Calculated properties

Q: What does hybrid DFT (HSE06) give for Cs2ZrO3 (Cmcm)?
A: The calculated least direct gap is 5.42 eV, the calculated band gap with spin-orbit coupling is 5.40 eV, the density is 5.13 g/cm³ and the energy above competing phases is -57 meV/atom.
As measured, Cs2ZrO3 (Cmcm) has a density of 5.2 g/cm³ (orthorhombic, theoretical (X-ray) density).

Task: estimate the DFT (r2SCAN) result for the (211) surface of Sc12Co6Te (Im-3).
Answer: surface energy 1.34 J/m2

Q: What does r2SCANh give for MgAgSb (F-43m)?
A: The volume is 22.9 Å³/atom.
Experimentally, MgAgSb (I-4c2) has a volume of 22.27 Å³/atom (diffraction).

Q: What does r2SCAN+rVV10 give for BaGeSi3O9 (P-6c2)?
A: The formation energy is -2.92 eV/atom.

Q: What does DFT (r2SCAN) give for ZrPd2Cu(121) (Pmmn)?
A: The work function is 4.25 eV.

Q: What does DFT (r2SCAN) give for Mg3V2O8 (Cmce)?
A: The electron self-trapping energy is 0.79 eV, the depth of the self-trapped electron's level is 1.73 eV and the depth of the level of an electron self-trapped on V is 1.73 eV.

Task: estimate the r2SCANh result for NaCu7In8S16 (I-4).
Answer: volume 21.7 Å³/atom

Q: What does DFT (r2SCAN) give for a He interstitial defect (He_i) in MgNiSi2O6 (C2/c) (remark: in a cell of 20 atoms)?
A: The binding energy of one added He atom is -1.00 eV and the volume that one added He atom takes up is 19.5 Å³.

Q: What does hybrid DFT (HSE06) give for Na3OCl (Pm-3m)?
A: The calculated least direct gap is 3.63 eV.

Q: What does r2SCAN+rVV10 give for ZrSbSe (C2/m)?
A: The volume is 22.9 Å³/atom.

Task: estimate the DFT (r2SCAN) result for the (010) surface of Er3GaS6 (Pnnm) (remark: 4f levels left out).
Answer: ionization potential 6.03 eV

Q: What does DFT (r2SCAN) give for Nb4SiC2(10-10) (P6_3/mmc)?
A: The work function is 3.96 eV.